DFT results

[DFT-r2SCAN] rhombohedral Ti2Cr2C3 (space group R-3m, #166), (10-11) surface, 10.1 Å film (remark: doubtful: the reference from which the result counts may be unsound): surface energy = 2.60 J/m2
[WC] Ba2H3I (space group P-3m1): calculated band gap = 2.08 eV
[BLYP] A15 Nb3Ge (space group Pm-3n, #223): density of states within about 0.4 eV of the Fermi level = 1.118 states/eV per atom
[DFT-HSE06] hexagonal Cr4InAlC2 (space group P-6m2, #187), (11-20) surface, 5.7 Å film: density of states within about 0.2 eV of the Fermi level = 0.209 states/eV per atom, spin polarisation near the Fermi level = -23.29 %, largest spin moment on one atom = 2.742 μB
[DFT-r2SCAN] GaGeSb (space group P-3m1), neutral Sb-on-Ge antisite, 24-atom cell: density of states within about 0.4 eV of the Fermi level = 0.161 states/eV per atom
[DFT-PBEsol] K2NiF4-type Ca2SiO4, Ag replacing Ca, 1 in 10: substitution energy = 7.48 eV
[PBEsol+DMFT] orthorhombic MnFe14Zn (space group Cmmm, #65), neutral Fe vacancy defect (site 1 of 6), 32-atom cell: largest lasting moment of a d shell in the paramagnet = 3.026 μB, largest instantaneous moment of a d shell = 3.338 μB
[mBJ] wolframite-type GaTaO4 (space group P2/c, #13): calculated widest gap near the Fermi level = 5.077 eV, calculated gap between filled and empty levels = 5.077 eV [expt.: band gap = 4.61 eV (powder, diffuse reflectance)]